DFT results

Compound	Symmetry	Case	Theory	Remark	Result	measured
KNO2(001)	P21/c	10.1 Å thick	GGA-PBEsol	-	E_surf 0.10 J/m²	-
TiCoNi2Al4	P4/mmm	point defect Mg_Ti, 1 of 4 replaced	GGA-PBEsol	-	near-Fermi-level density of states (DOS, window half-width ≈ 0.4 eV) 0.542 states/eV per atom	-
M-YTaO4	C2/c	Sc substituting for Ta, 1 in 4	DD-RSH-CAM	-	computed HOMO-LUMO energy gap ΔE_HL 3.670 eV; net spin magnetisation per cell 2 μ_B; maximum spin magnetic moment on a single atom 0.745 μ_B	-
Cu3Si2(0001)	R-3m	9.8 Å thick	r²SCAN	-	E_surf 1.79 J/m²	-
CoPt5(101)	P4/mmm	10.6 Å thick	DFT-LDA	-	magnetic moment 0.48 μ_B/atom	-
delta-Sb2Te	-	point defect Br_Te (3-fold site), 1 of 12 replaced	DFT-LDA	doubtful: it includes the strain energy of another functional's geometry	substitution energy E_sub -0.38 eV	-
CsCrTe2	R-3m	-	DFT-LDA	-	magnetic moment 0.75 μ_B/atom	-
La6Co2N	C2/m	-	PBEsol+DMFT	-	highest long-lived on-site d-electron moment in the paramagnetic (PM) phase 0.071 μ_B; maximum short-time (τ = 0) d-shell moment 1.405 μ_B; mass enhancement factor 1.049	-
Ga2SSe2	Cm	-	LAK	-	computed band gap 2.01 eV	-
CsRbNb2N4	F-43m	-	PET-OMAD-S (machine-learned potential)	-	VRH Poisson's ratio 0.387; longitudinal sound velocity v_l (polycrystalline) 5.450 km/s; transverse sound velocity v_t of the polycrystalline aggregate 2.344 km/s; Debye temperature from elastic constants 282.5 K	-
Ba3CaTe4	P2/c	neutral point defect V_Ba (site 2 of 3), 32-atom simulation cell	r²SCAN	-	average outward relaxation of the first-neighbor shell around the defect 0.100 Å; maximum host-atom displacement 0.184 Å	-
Sn2Ge2Si9C	Cm	-	GGA-PBEsol	-	Hill shear modulus 53.09 GPa; E_VRH 131.2 GPa; highest Gamma-point phonon wavenumber of the calculated cell 684.7 cm⁻¹; alloy formation enthalpy from the Cm parent compounds Ge4Si9C and Sn4Si9C 5.606 meV per atom; VRH Poisson's ratio 0.236; longitudinal sound velocity v_l (polycrystalline) 6.344 km/s	-
PdAuIn4(101)	P4/mmm	14.9 Å thick	r²SCAN	-	near-Fermi-level density of states (DOS, window half-width ≈ 0.2 eV) 0.414 states/eV per atom	-
gamma-GaSe	R3m	-	GGA-PBEsol	-	computed widest DOS gap near the Fermi level E_F 0.774 eV; computed HOMO-LUMO energy gap ΔE_HL 0.774 eV	band gap = 2.0 eV
Ag4AuSnSb2	P-4m2	-	GGA-PBEsol	-	computed band gap 0.00 eV	-
powellite (CaMoO4)	-	(101) face, 4.7 Å thick	r²SCAN	-	E_vac − E_CBM 2.70 eV	-